Calculated properties

crystal, symmetry, system, theory, result, experiment
MgCo2O4, Fd-3m, temperature: 300, r2SCAN meta-GGA, phonon thermal conductivity along the c axis at 300 K from r2SCAN Boltzmann transport calculations 64.32 W/mK, -
ZnSiAs2, P-4m2, temperature: 300, r2SCAN+rVV10, phonon thermal conductivity along the c axis at 300 K from r2SCAN Boltzmann transport calculations 23.49 W/mK, ZnSiAs2 (I-42d): thermal conductivity = 14 W/(m K) (300 K)
LaMoN₃, R3c, temperature: 300, r2SCAN meta-GGA, phonon thermal conductivity along the c axis at 300 K from r2SCAN Boltzmann transport calculations 4.85 W/mK, -
ScNb₃O₆, P6₃22, temperature: 300, r2SCAN meta-GGA, phonon thermal conductivity along the c axis at 300 K from r2SCAN Boltzmann transport calculations 11.67 W/mK, -
K₂SnTe₅, I4/mcm, temperature: 300, r2SCAN meta-GGA, phonon thermal conductivity along the c axis at 300 K from r2SCAN Boltzmann transport calculations 0.90 W/mK, -
Te4S, P3221, temperature: 300, r2SCAN+rVV10, phonon thermal conductivity along the c axis at 300 K from r2SCAN Boltzmann transport calculations 1.71 W/mK, -
Zn₂AuInTe₄, I-42m, temperature: 300, r2SCAN meta-GGA, phonon thermal conductivity along the c axis at 300 K from r2SCAN Boltzmann transport calculations 0.82 W/mK, -
GeSiO4, I-4, temperature: 300, r2SCAN meta-GGA, phonon thermal conductivity along the c axis at 300 K from r2SCAN Boltzmann transport calculations 8.95 W/mK, -
Sc₄Zr₃O₁₂, R3, temperature: 300, r2SCAN meta-GGA, phonon thermal conductivity along the c axis at 300 K from r2SCAN Boltzmann transport calculations 4.26 W/mK, -
ordered KIn₀.₅Ga₀.₅Sn₂, Cc, temperature: 300, r2SCAN meta-GGA, phonon thermal conductivity along the c axis at 300 K from r2SCAN Boltzmann transport calculations 1.13 W/mK, -
Ca2Mo3O8, P63mc, "temperature: 300, grain: 20", r2SCAN meta-GGA, phonon thermal conductivity along the c axis at 300 K from r2SCAN Boltzmann transport calculations 7.58 W/mK, -
ordered BeGe₀.₅Si₀.₅N₂, Pmn2₁, "temperature: 300, grain: 20", r2SCAN meta-GGA, phonon thermal conductivity along the c axis at 300 K from r2SCAN Boltzmann transport calculations 79.55 W/mK, -
Mg7ZnO8, P4/mmm, temperature: 300, r2SCAN meta-GGA, phonon thermal conductivity along the c axis at 300 K from r2SCAN Boltzmann transport calculations 19.15 W/mK, -
Mg5SeS4, R3m, "temperature: 300, grain: 20", r2SCAN meta-GGA, phonon thermal conductivity along the c axis at 300 K from r2SCAN Boltzmann transport calculations 9.96 W/mK, -
cubic In₂Ge₂O₇, -, temperature: 300, r2SCAN meta-GGA, phonon thermal conductivity along the c axis at 300 K from r2SCAN Boltzmann transport calculations 2.60 W/mK, -
PdSi₁₂As₆, R-3, temperature: 300, r2SCAN meta-GGA, phonon thermal conductivity along the c axis at 300 K from r2SCAN Boltzmann transport calculations 0.38 W/mK, -
MgNb₄Se₈, F-43m, temperature: 300, r2SCAN meta-GGA, phonon thermal conductivity along the c axis at 300 K from r2SCAN Boltzmann transport calculations 5.94 W/mK, -
ordered NaInSb₃.₅As₀.₅, P2₁/m, temperature: 300, r2SCAN meta-GGA, phonon thermal conductivity along the c axis at 300 K from r2SCAN Boltzmann transport calculations 0.39 W/mK, -
ThNiSn, P6₃mc, temperature: 300, r2SCAN meta-GGA, phonon thermal conductivity along the c axis at 300 K from r2SCAN Boltzmann transport calculations 2.39 W/mK, -
CsIO3, R3m, temperature: 300, r2SCAN meta-GGA, phonon thermal conductivity along the c axis at 300 K from r2SCAN Boltzmann transport calculations 0.97 W/mK, -
GaPON₂, C2/m, "temperature: 300, grain: 20", r2SCAN meta-GGA, phonon thermal conductivity along the c axis at 300 K from r2SCAN Boltzmann transport calculations 27.39 W/mK, -
3R-MoS₂, R3m, temperature: 300, r2SCAN+rVV10, phonon thermal conductivity along the c axis at 300 K from r2SCAN Boltzmann transport calculations 3.23 W/mK; κ_L enhancement of the isotopically pure crystal over natural abundance at 300 K in r2SCAN with van der Waals interactions 18.2 %, "MoS2 (phase not stated): thermal conductivity = 4.75 W/(m K) (along c, 298 K, bulk, approximate value)"
HfSnO₄, Cmmm, "temperature: 300, grain: 20", r2SCAN meta-GGA, phonon thermal conductivity along the c axis at 300 K from r2SCAN Boltzmann transport calculations 46.50 W/mK, -
AlN, Fm-3m, "temperature: 300, grain: 20", r2SCAN meta-GGA, phonon thermal conductivity along the c axis at 300 K from r2SCAN Boltzmann transport calculations 75.32 W/mK, AlN (P63mc): thermal conductivity = 180 W/(m K) (substrate ceramic)
TlAlGeSiO6, I41/a, temperature: 300, r2SCAN meta-GGA, phonon thermal conductivity along the c axis at 300 K from r2SCAN Boltzmann transport calculations 1.04 W/mK, -
Mg₂ZnS₃, I-4m2, "temperature: 300, grain: 20", r2SCAN meta-GGA, phonon thermal conductivity along the c axis at 300 K from r2SCAN Boltzmann transport calculations 10.97 W/mK, -
Ag₂CdGa₁₂Te₂₀, R3, temperature: 300, r2SCAN+rVV10, phonon thermal conductivity along the c axis at 300 K from r2SCAN Boltzmann transport calculations 0.82 W/mK, -
LaSc₃Te₆, C2/m, temperature: 300, r2SCAN meta-GGA, phonon thermal conductivity along the c axis at 300 K from r2SCAN Boltzmann transport calculations 2.23 W/mK, -
AuAlSiTe₄, I-4, temperature: 300, r2SCAN+rVV10, phonon thermal conductivity along the c axis at 300 K from r2SCAN Boltzmann transport calculations 1.28 W/mK, -
CsSrBi, P4/nmm, temperature: 300, r2SCAN meta-GGA, phonon thermal conductivity along the c axis at 300 K from r2SCAN Boltzmann transport calculations 0.49 W/mK, -
Cs2Si2Te2Se3, P213, temperature: 300, r2SCAN+rVV10, phonon thermal conductivity along the c axis at 300 K from r2SCAN Boltzmann transport calculations 0.19 W/mK, -
ordered RbIn₀.₅Al₀.₅Sn₂, P2₁, temperature: 300, r2SCAN meta-GGA, phonon thermal conductivity along the c axis at 300 K from r2SCAN Boltzmann transport calculations 0.96 W/mK, -